DFT results

delafossite CoPdO2 in R-3m by r2SCAN0, Reuss's bound, as under hydrostatic pressure → incompressibility 240 GPa; vs observed: bulk modulus 224 GPa (3-layer polytype, powder, high-pressure XRD to 10 GPa)
ilmenite-type NiTiO₃ by r2SCAN0 → calculated direct band gap 5.72 eV
chalcopyrite LiInTe2 in I-42d by r2SCAN+rVV10 → calculated bandgap 1.9 eV; vs observed: band gap 1.5 eV (tetragonal, direct)
CdCl2-type CoCl₂ by r2SCANh → calculated bandgap 3.4 eV; vs observed: optical gap 3.35 eV (single crystal, charge-transfer absorption edge)
B1 CaSe by GGA-PBEsol → static relative permittivity 12; vs observed: static permittivity 7.8
WAl4 in Cm by OFR2 → ΔH_f -0.1 eV/atom
magnesite (MgCO3) in R-3c by DFT-LDA → elastic stiffness coefficient c33 164 GPa, elastic stiffness coefficient c44 62.5 GPa, elastic stiffness coefficient c66 98.3 GPa; vs observed: C33 157 GPa (Brillouin scattering), C44 54.8 GPa (magnesite), C66 93 GPa (Brillouin scattering)
euclase (BeAlSiO₄(OH)) by HSE06+D3 → calculated direct band gap 7.83 eV
α-CoI2 in P-3m1 by optB88-vdW → cell volume per atom 28 Å3/atom
vacancy-ordered double perovskite Rb₂TeBr₆ by HSEsol → cell volume per atom 34 Å3/atom
KOH in P2₁/c by PBE0 → calculated bandgap 6.2 eV
Ba₃MgSb₂O₉ in P6₃/mmc by B3LYP → calculated bandgap 4.9 eV